WOSe2 (P4/nbm)
functional: r2SCAN+rVV10
volume: 28 Å³/atom

GaOCl (Pca21)
functional: r2SCAN+rVV10
mean electron mass: 0.46 m_e

BaCrO4 (110) (I-42m, tetragonal), NM calculation
functional: r2SCAN+rVV10
surface energy: 0.3 J/m2

BaPtZn (Pnma), (101) surface
functional: r2SCAN+rVV10
work function: 2.1 eV

H3C–Si(μ-NH)Si–H surface dimer (strain ε = +2%)
functional: PBE
strain and crowding energy: 0.23 eV per dimer
ionisation energy: 3.53 eV

BaAg2As2 (I4/mmm), (103) surface
functional: PBE
work function: 3.5 eV

HfO2: monoclinic HfO2 with 1 N, 1 Si and 1 H added, and 1 O removed, in charge state +2, structure adc380
functional: r2SCAN
energy from the start: -0.30 eV

InP, doped with 10^15.4 cm⁻³ Mg, grown at 600 °C with anion share 0.7
functional: HSE (33% exact exchange) defect energies in mass action
log10 of the holes per cm³: 15.40

Ni5S8 (R-3m), (01-12) surface, no spin
functional: PBE
surface energy: 0.2 J/m2

Li3SrAlO4 (P1, triclinic)
functional: PBEsol ΔSCF, scaled to measurement
estimated energy of Ce³⁺'s lowest 4f-5d absorption: 2.91 eV

NpAu2 (P6/mmm)
functional: r2SCAN
density: 15.50 g/cm³
energy above competing phases: -51 meV/atom
cohesive energy: 4.39 eV/atom
states at Fermi level: 0.77 per eV per atom

ZnO (R3m, rhombohedral)
functional: HSE06
volume: 12 Å³/atom
lab value: ZnO (P63mc): volume = 11.90 Å³/atom (298 K, diffraction)